Simulation summary

Formula, Space group, Case, Functional, Remark, Computed minimum direct energy gap [eV], lab value
GaAl2Sb3, "Imm2, #44", +2.25% strain applied along the [010] axis, LDA (VWN), -, 0.622, -
ordered PbS0.5Se0.5, "P4/mmm, #123", -, DFT (LDA), -, 0.155, "PbS0.5Se0.5 (alloy, Fm-3m): band gap = 0.33 eV (300 K)"
ordered Sc0.75In0.25N, "P4/mmm, #123", -, GW (G₀W₀@PBE), -, 1.214, -
GeSi2O6, C222, -, PBE0, -, 7.354, -
CsInNb2O7, P4/mmm, -, DFT-PBE, doubtful: the gap is so narrow that the bands may be crossed or inverted, 0.069, -
Cu4OS, P-43m, -2% uniaxial strain along [111], PBE+D3(BJ), -, 1.105, -
AuBr (gold(I) bromide), "P4_2/ncm, #138", +2% strain applied along the [100] axis, HSE06@PBE, -, 2.434, -
LuAgS2, I41/amd, +1.6% biaxial strain in the (100) plane, DFT-r2SCAN, -, 2.566, -
Cs2MgF4, "I4/mmm, #139", under 2 GPa, DFT (LDA), -, 6.729, -
ordered Hf0.5Zr0.5O2, "P-4m2, #115", "(001) biaxial strain, ε = +0.5%", DFT-PBEsol, -, 4.219, -
SnMgO2, P4mm, -, HSE06@PBE, -, 2.943, -
Cs2SnBrI5, "I4mm, #107", -, DFT-HSE06, -, 0.863, "Cs2SnBrI5 (alloy, Fm-3m): band gap = 1.38 eV (film, optical absorption edge)"
LiInCo4Se8, F-43m, -, DFT-HSE06, "doubtful: the step to a band edge, which was taken from another method's bands, may not hold here", 1.593, -
ordered Cs0.5Li0.5Ta0.5Nb0.5O3, "R3m, #160", -, DFT-PBE, -, 2.739, -
ScPb2BiO6, "Amm2, #38", in the unit cell of ScPb2NbO6, DFT-HSE06, -, 0.917, -
Sn3SiO8, Pmmm, on the lattice of Sn3GeO8, HSE06@PBE, -, 2.533, -
Na2FCl, "R-3m, #166", -, DFT-PBE, -, 4.320, -
Sn3CdO4, "C2/m, #12", -, DFT (LDA), -, 0.976, -
InGaAlP3, P3m1, -, GW (G₀W₀@PBE), -, 1.633, -
ordered W0.75Mo0.25O3, "I4mm, #107", "(100) biaxial strain, ε = +1.5%", HSE06@PBE, -, 1.963, -
GaTe (gallium telluride), -, "two-dimensional structure, -1.2% in-plane biaxial strain", HSE06@PBE, -, 2.878, -
KZnF3 (potassium zinc fluoride), "Pm-3m, #221", in the unit cell of KCdF3, HSE06@PBE, -, 6.076, -
K4SrSe2F2, "P4/mmm, #123", -1.2% strain applied along the [001] axis, DFT (LDA), -, 1.111, -
cubic Ba2BiTaO6, "Fm-3m, #225", -, r2SCAN+D3(BJ)-ATM, -, 2.978, "Ba2BiTaO6 (R-3): band gap = 3.2 eV (film, 40 nm, optical absorption)"